Calculated properties

[r2SCAN] tetragonal AlFe5Mn2 (P4/mmm, tetragonal): net magnetic moment = 1.36 μB/atom
[r2SCAN] tetragonal MnBa2O4 (I4/mmm, tetragonal): net magnetic moment = 0.00 μB/atom
[r2SCAN+rVV10] Ca2(O2)F2 (P-3m1): net magnetic moment = 0.00 μB/atom
[r2SCAN] tetragonal Rh4Mn (I4/m, tetragonal): shear modulus = 124 GPa, Young's modulus = 315 GPa
[the RPA on formation and cohesion (on r2SCAN's orbitals)] MoZn7 (Fm-3m): cohesive energy by the RPA = 1.80 eV per atom, formation energy by the RPA = -0.037 eV per atom
[r2SCAN] (101) tetragonal Be3Co surface (I4/mmm, tetragonal): work function = 4.18 eV
[r2SCAN+rVV10] K3TaTe4 (I-43m), (100) surface: ionization energy = 5.28 eV
[r2SCAN] TlSe-type InTlS2 (I4/mcm, tetragonal): shear modulus = 13 GPa, Young's modulus = 34 GPa
[r2SCAN] Ba3P4 (Fdd2): net magnetic moment = 0.00 μB/atom
[r2SCAN] orthorhombic Zn2Na3O4 (Pnnm, orthorhombic): calculated band gap = 0.00 eV
[r2SCAN] orthorhombic HfP2S6 (Fdd2, orthorhombic): volume = 27.7 Å³/atom
[r2SCAN] (001) triclinic Ta3Bi7O18 surface (P1, triclinic) (remark: perhaps lowered by a distortion): surface energy = 0.68 J/m2
[r2SCAN+rVV10] trigonal InSiTe3 (P-31m, trigonal): energy given off on taking up O2 = 8.76 eV per molecule, mass that the first step takes up as O2 = 6.1 %
[r2SCAN] TaNiP (Pnma): formation energy = -0.81 eV/atom
[r2SCAN+U] (11-20) trigonal Mn2BaF6 surface (P-31m, trigonal): surface energy = 0.55 J/m2
[r2SCAN] (113) tetragonal In5PtTb surface (P4/mmm, tetragonal): surface energy = 0.77 J/m2
[r2SCAN+DMFT at 600 K with U = 4 eV and a fixed double counting] Zr3Fe4Sn4 (Pnma), u: 4.0, double counting: fixed, bands: r2scan, kelvin: 600: magnetic ions' share of the states at the poorer edge of the gap by DMFT, taken as 0 if there is no gap or a wide band sets it = 0.00 %
[GW (G0W0 from HSE06)] cubic SnBi12O20 (I23, cubic): calculated band gap = 4.05 eV; vs lab value: band gap = 2.86 eV (powder, 295 K, diffuse reflectance)
[r2SCAN+D4] cubic IrSbTe (P213, cubic): shear modulus = 91 GPa, Young's modulus = 223 GPa
[r2SCAN] tetragonal AlMo3V4 (P4/mmm, tetragonal): shear modulus = 69 GPa, Young's modulus = 187 GPa
[r2SCAN] (100) orthorhombic CoMn2Ge surface (Imm2, orthorhombic): surface energy = 1.58 J/m2
[r2SCAN] monoclinic Co2Zr8N (C2/m, monoclinic): density = 6.89 g/cm³, energy above competing phases = 30 meV/atom, cohesive energy = 5.90 eV/atom, states at Fermi level = 0.99 per eV per atom
[r2SCAN+U] triclinic CaFeO5As (P-1, triclinic): density = 4.29 g/cm³, energy above competing phases = 12 meV/atom
[r2SCAN] Ga2SnTe (I-42d): bulk modulus = 44 GPa